Calculated properties

- CsYZnSe₃ (Cmcm): HSE06+D3 volume 28.4 A^3/atom; vs measured: volume 29.82 Å³/atom (153 K, diffraction)
- potassium blue bronze (K₃Mo₁₀O₃₀): revPBE volume 16.0 A^3/atom; vs measured: volume 14.08 Å³/atom (diffraction)